Computed values

ordered NiGe₀.₂₅Si₀.₇₅ [R3]
functional: PET-OMat-S (machine-learned potential)
softest optical mode frequency at q = 0 (negative if unstable): 104.7 cm^-1

SnCdF₄ [R3̄m]
functional: SevenNet-0 (machine-learned potential)
Hill shear modulus: 15.95 GPa
polycrystalline Young's modulus (Hill): 45.05 GPa
C11: 99.59 GPa
C12: 72.99 GPa
C13: 79.29 GPa
C33: 110.7 GPa

BaSrNbTiO₆ [Pmmm]
functional: MACE-MPA-0 (machine-learned potential)
softest optical mode frequency at q = 0 (negative if unstable): -102.7 cm^-1

ordered Zr₀.₅Ti₀.₅O₂ [Cmmm], +3% shear, axes [100] and [010]
functional: PBE
calculated minimum vertical band gap: 2.314 eV
experiment: unstrained Zr0.5Ti0.5O2 (alloy, Pbcn): band gap 3.65 eV (diffuse reflectance at room temperature)

ordered Mg₀.₅Zn₀.₅Te [R3m]
functional: PET-OMAD-S (machine-learned potential)
volume per atom: 30.6 Å³/atom

Sc3Al2N5 [R-3m], -1.2% biaxial strain in the (0001) plane
functional: PBEsol
relative change in the (0001) interplanar spacing: 0.470 %

cubic strontium zirconate [Pm3̄m]
functional: PBEsol
E_form: -3.33 eV atom⁻¹
experiment: SrZrO3 (Pnma): formation enthalpy -1767.3 kJ/mol, or -3.6634 eV/atom (298 K)

HfSn₂S₃Se₃, atomically thin sheet
functional: r2SCAN
mean nearest-neighbour (NN) spacing: 2.587 angstrom
out-of-plane distance between the outermost atoms: 2.999 angstrom
cell length a: 6.502 angstrom
avg. NN distance at the Hf site (3 neighbors): 2.510 angstrom

ordered CdSe₀.₂₅Te₀.₇₅ [Cm], biaxial ε_∥ = +2.4%, (100) plane
functional: PBEsol
calculated E_g: 0.31 eV

TaPtSe₄ [C2/c], +1.5% strain applied along the [010] axis
functional: LAK
calculated E_g: 0.00 eV

ordered Cd₀.₅Zn₀.₅O [P3m1]
functional: PBEsol
volume per atom: 13.9 Å³/atom

yttrium scandate [P3m1]
functional: r2SCAN
volume per atom: 12.3 Å³/atom

Ti₉Nb [P6̄m2], under 20 GPa
functional: WC
density of states N(E) averaged over approximately E_F ± 0.2 eV: 1.143 states/eV per atom

ordered Hf₀.₅Ti₀.₅Ge [Cmmm], biaxial ε_∥ = +1.5%, (100) plane
functional: PBEsol
density of states N(E) averaged over approximately E_F ± 0.2 eV: 0.490 states/eV per atom
E(ε) − E(0): 3.942 meV atom⁻¹
average of the two in-plane principal stresses (tension taken as positive): 2.456 GPa

ordered Ga₀.₆Al₀.₄P [Cm], -3% strain along the [100] axis, no transverse cell relaxation
functional: HSE06@PBE
calculated minimum vertical band gap: 2.797 eV

GdYSi4 [I-4m2], +3.38% shear strain between [001] and [100]
functional: PBEsol
total magnetic moment per atom: 1.13 μB per atom